* Ni2CuAl in Fm-3m: r2SCAN volume 11 Å3/atom
* Cs2BeP2Se6 in C2/c: r²SCAN+rVV10 volume 29 Å3/atom
* FeCoZnGe in I-4m2: r2SCAN volume 12 Å3/atom
* CaFe(SO4)2 in C2/m: r²SCAN+U volume 13 Å3/atom
* Y-Pt-Al compound Y2PtAl6 in P-3m1: r2SCAN volume 19 Å3/atom
* C10H12N2O10Zn2 in P21/c: r²SCAN+rVV10 volume 10 Å3/atom; vs lab value: volume 10.22 Å³/atom (293 K, diffraction)
* Ti-Co-In compound TiCoIn5 in P4/mmm: r2SCAN volume 20 Å3/atom
* C24H16Mo3N4O9 in C2: r²SCAN+rVV10 volume 11 Å3/atom
* LiCmCl4 in I41/a: r2SCAN volume 24 Å3/atom
* YMg14Cu in P-6m2: r2SCAN volume 22 Å3/atom
* Y-Sc-Ru compound Y2ScRu in Imm2: r2SCAN volume 24 Å3/atom
* silver lead neptunium chloride Ag2PbNpCl8 in P-1: r²SCAN+U volume 29 Å3/atom